Simulation summary

compound & symmetry & system & functional & remark & result & measured \\
\hline
HfCoSi & F-43m & - & PBEsol & - & lattice constant a 5.719 Å; ρ_calc 9.429 g/cm3; mean NN distance 2.476 Å & - \\
delta-vanadium pentoxide & C2/c & - & PBEsol & doubtful: it includes the strain energy of another functional's geometry & E_f -2.31 eV per atom & V2O5 (Pmmn): formation enthalpy -1550 kJ/mol (298 K, Kubaschewski thermochemical tables) \\
InBAsSb & Pm & - & SevenNet-0 (machine-learned potential) & - & GH 9.44 GPa; Young's modulus (Voigt–Reuss–Hill average) 24.82 GPa; ν_VRH 0.314; polycrystalline longitudinal sound velocity 2.443 km/s; S-wave velocity of the polycrystalline material 1.271 km/s; Debye temperature ΘD from the average sound velocity 149.1 K & - \\
HZO & P-4m2 & -2% biaxial strain parallel to (001) & PBEsol & - & lattice constant a 3.498 Å; unit-cell parameter c 5.204 Å; ρ_calc 8.704 g/cm3; mean NN distance 2.047 Å; shortest bond length from Hf to its first coordination sphere 2.041 Å; longest center-to-vertex distance in the Hf coordination polyhedron 2.041 Å & - \\
Bi₂SSeTe & - & 2D sheet & PBE & - & calculated lowest direct band-gap energy E_dir 1.382 eV & - \\
In₆AlGaP₈ & Amm2 & - & r2SCAN & doubtful & DOS near EF (about ±0.4 eV) 0.386 states/eV per atom & - \\
RuCoNiSi₆ & P3m1 & +3% biaxial strain parallel to (0001) & PBEsol & - & strain perpendicular to the (0001) plane -2.331 % & - \\
Pd₄Ni₃ & R-3m & - & MACE-MPA-0 (machine-learned potential) & - & lowest zone-center optical phonon frequency (negative if imaginary) 47.53 cm⁻¹ & - \\
InGa₂P₃ & P3m1 & +1.5% biaxial strain parallel to (0001) & PBEsol & doubtful & average ε∞ 11.49; directionally averaged long-wavelength refractive index 3.390 & - \\
Li₂MnO₂F & Cc & -2% biaxial strain parallel to (001) & PBEsol & - & largest single-site spin moment (m_max) 3.595 Bohr magnetons; E(ε) − E(0) 5.625 meV/atom; avg. in-plane stress (+ = tension) -4.734 GPa & - \\
Th₂P₂SeS & P2₁/m & at 3 GPa & PBEsol & - & atomic volume 21.0 Å³ per atom & - \\
MoReSn₂S₈ & P3m1 & +3% biaxial strain parallel to (0001) & r2SCAN & - & DOS near EF (about ±0.4 eV) 0.194 states/eV per atom & - \\
δ′-NbN & P63/mmc & - & r2SCAN & - & DOS near EF (about ±0.2 eV) 0.301 states/eV per atom; average band velocity magnitude at EF 4.226 10⁵ m/s & - \\
RhNiCu & I4mm & - & LDA & doubtful & atomic volume 11.5 Å³ per atom & - \\
rhombohedral tungsten disulfide & - & at 1 GPa & GFN1-xTB (tight binding) & - & atomic volume 16.7 Å³ per atom & WS2 (R3m) at ambient pressure: volume 17.74 Å³/atom (diffraction) \\
Hf2ZrV & Imm2 & +0.5% biaxial strain in the (001) plane & PBE & - & atomic volume 20.6 Å³ per atom & - \\
TaWN₂ & P3m1 & +3% biaxial strain parallel to (0001) & PBE & - & strain perpendicular to the (0001) plane -2.791 % & - \\
K₂TaNbO₆ & Pm & - & HSE06@PBE & - & calculated lowest direct band-gap energy E_dir 4.045 eV & - \\
TiNbCo₄Al₂ & P4/mmm & - & PBEsol & - & magnetic moment per atom 0.36 μB/atom & - \\
Tl₄Ga₄S₃Se₅ & P3m1 & +1% biaxial strain parallel to (0001) & PBE+D3(BJ) & - & atomic volume 26.6 Å³ per atom & - \\
Ge₂Si & I-4m2 & -1% biaxial strain parallel to (001) & PBEsol & without LO-TO splitting & top zone-centre optical mode 407 cm⁻¹ & - \\
Ba₂MnAs₂O₈ & C2/m & - & PBE+U & - & atomic volume 18.4 Å³ per atom & - \\
tantalum pentoxide & Pmmn & - & LDA & - & E_f -3.26 eV per atom & Ta2O5 (phase not stated): formation enthalpy -489 kcal/mol, or -3.029 eV/atom (298 K) \\
C14 Laves phase NbFe₂ & P6₃/mmc & - & PBE & doubtful & magnetic moment per atom 0.82 μB/atom & - \\
HfZrCr₂N₄ & Pmm2 & - & PBE & - & magnetic moment per atom 0.46 μB/atom & - \\
Mo₃SSe₅ & P3m1 & - & r2SCAN & doubtful: it includes the strain energy of another functional's geometry & E_f -0.52 eV per atom & - \\
Li8S3O & Pm-3m & +1.5% biaxial strain in the (001) plane & PBEsol+D3(BJ) & - & E(ε) − E(0) 2.166 meV/atom; avg. in-plane stress (+ = tension) 1.800 GPa & - \\
Ti₃Mo₃Al₂C₄ & P3m1 & - & MACE-MPA-0 (machine-learned potential) & - & E_f -0.51 eV per atom & - \\
Pb₂ZrHfO₆ & Pmm2 & +1% biaxial strain parallel to (001) & rSCAN & - & electron effective mass m* 0.33 m₀ & - \\
zirconium titanate & I-4m2 & - & PBEsol & - & E_f -3.30 eV per atom & ZrTiO4 (Pbcn): formation enthalpy -2024.1 kJ/mol (298 K) \\
PZT 50/50 & Cm & - & PBEsol & doubtful: it includes the strain energy of another functional's geometry & E_f -2.46 eV per atom & - \\
mercury sulfide & P6₃mc & initially P63mc, polymorph 2 & WC & - & calculated bandgap 0.00 eV & HgS (P3121): band gap 2.0 eV (red form) \\